DFT results

Sr2ScTaO6 (I4/m) / DFT-PBEsol / volume: 12.9 Å³/atom
chalcopyrite BeSnAs2 (I-42d) / DFT-PBEsol / volume: 22.0 Å³/atom
K1 Sb1 Sn1 (R3m) / vdW-DF2 / volume: 40.7 Å³/atom [experimental value: K1 Sb1 Sn1 (P63mc): volume 35.89 Å³/atom (diffraction)]
Al2BP3 (Imm2), +0.75% biaxial strain in the (001) plane / SOGGA11 / volume: 17.2 Å³/atom
Al1 Ga3 Ge4 Pt4 (P4̄3m), uniaxially strained by -2% along [001] / DFT-r2SCAN / volume: 17.6 Å³/atom
As2 Ba3 (P3̄m1) / DFT (LDA) / volume: 35.2 Å³/atom
alpha-BeO, at 2 gigapascals / Tersoff (force field) / volume: 7.3 Å³/atom [experimental value: BeO (P63mc) at ambient pressure: volume 6.90 Å³/atom (diffraction)]
C1 Hf1 N2 Zr2 (I4mm) / DFT-r2SCAN / volume: 12.2 Å³/atom